Calculated properties

Compound  Symmetry  System  Theory  Remark  Mean electron mass [m_e]  measured
Cs6TeSO8F2  F-43m  +3% biaxial strain in the (111) plane  HSE06  -  0.75  -
TiGeO4  I41/amd  -  SCAN+rVV10  -  2.96  -
zinc monoxide  R3m  -2% biaxial strain in the (10-10) plane  PBEsol+D3  -  0.15  unstrained ZnO (wurtzite, P63mc): electron mass = 0.275 m_e (6 K, cyclotron resonance)
Li2BaSiO4  I-42m  -  HSE06  -  0.50  -
K3Na2Br5  I4/mmm  -  r2SCAN  -  0.38  -
strontium tin sulfide SrSnS2  Pmc21  -  AM05  doubtful: the gap is so narrow that the bands may be inverted  0.11  -
CdLi2SiSe3Te  Cm  -  HSE06  -  0.20  -
C4S6  P21/c  -3% biaxial strain in the (010) plane  rVV10  -  1.71  -
lead magnesium selenide Pb2MgSe3  Immm  +3% biaxial strain in the (001) plane  PBEsol  doubtful  0.20  -
strontium lead bismuth oxide SrPbBi4O8  Cm  on the lattice of BaSrBi4O8  r²SCAN+D3(BJ)  -  0.50  -
W2Ca6N6O  R-3  -  r2SCAN  doubtful  1.71  -
strontium copper fluoride SrCu6F8  R-3  +2.25% biaxial strain in the (0001) plane, other dimensions held  PBEsol  doubtful: the gap is so narrow that the bands may be inverted  1.05  -
MgVSbO6  Cm  -  r2SCAN  -  3.40  -
yttrium vanadate  I41/amd  +1% biaxial strain in the (100) plane  SCAN+rVV10  -  1.16  -
C4H4GaI3N2  P-1  +1.6% biaxial strain in the (001) plane, other dimensions held  LDA  doubtful  5.10  -
discandium trisulfide  Fddd  -  PBEsol  doubtful  0.41  -
C6F8O4  P-1  -1.5% uniaxial strain along [100]  rVV10  doubtful  4.86  -
C2H12Ga2N2  P21/c  at 8 GPa  LDA  -  1.25  -
lead calcium oxide PbCa3O4  Pm-3m  -  PBEsol  -  0.70  -
C6H7NO3  P21/m  at 3 GPa  HSE06+D3(BJ)  -  2.38  -
hexagonal dilithium peroxide  -  -  r2SCAN  -  0.93  -
monoclinic Ga2S3  Cc  +2.4% biaxial strain in the (001) plane  PBEsol  -  0.24  -
indium gallium phosphide InGaP2  P3m1  -1.5% biaxial strain in the (0001) plane  PBEsol  -  0.16  InGaP2 (alloy, F-43m): electron mass = 0.092 m_e (film, optically detected cyclotron resonance)
MgZnIn4Se8  R3m  -  HSE06  -  0.08  -
indium gallium telluride In3GaTe4  -  2D slab, -0.75% uniaxial strain along a shortest lattice vector  r2SCAN  -  0.20  -
copper aluminium ditelluride  Ama2  -  r2SCAN  doubtful: the gap is so narrow that the bands may be inverted  0.18  -
ScAl6BN8  P3m1  -  rev-vdW-DF2  -  1.17  -
delafossite copper indium oxide  R-3m  +4.5% shear strain between [1-100] and [11-20]  HLE16  -  0.41  -
pavonite (Bi3AgS5)  -  +3% biaxial strain in the (100) plane, other dimensions held  r2SCAN  -  0.29  -
CFN  Imm2  at 1 GPa  LDA  -  0.84  -
Sn2S3Se  C2/m  -1% biaxial strain in the (001) plane  rev-vdW-DF2  doubtful  0.34  -
C10H15N3O8  P1  -  v2-sregTM  doubtful  6.35  -